First-principles data

PBE+D3(BJ) run on AuInCl4 [C2/m, no. 12], pressurized to 0.5 GPa finished: a-axis length = 11.51 Å, lattice parameter b = 3.790 Å, c lattice constant = 6.955 Å, D_calc = 5.046 g/cc, mean distance to the closest neighbouring atom = 2.561 Å, shortest Au–X distance (X in the first shell) = 2.673 Å
r2SCAN meta-GGA run on ilmenite-type magnesium metasilicate, (0001)-plane biaxial strain: +3% finished: a-axis length = 4.872 Å, c lattice constant = 13.37 Å, D_calc = 3.639 g/cc, mean distance to the closest neighbouring atom = 1.842 Å, shortest Mg–X distance (X in the first shell) = 2.028 Å, d_max from Mg to its first coordination shell = 2.193 Å [experiment: unstrained MgSiO3 (R-3): a = 4.728, c = 13.558 Å (single crystal, single-crystal X-ray diffraction); unstrained MgSiO3 (akimotoite, R-3): density 3.8 g/cm³]
DFT (PBEsol) run on cobalt aluminide [R-3m, no. 166] finished: E_form = -0.22 eV atom⁻¹ [experiment: CoAl (ξ): formation enthalpy -110 kJ/mol, or -0.572 eV/atom]
PET-OMat-S (machine-learned potential) run on Si6GeSn5 [Cm, no. 8] (remark: without LO-TO splitting) finished: highest Γ-point phonon frequency = 447 cm⁻¹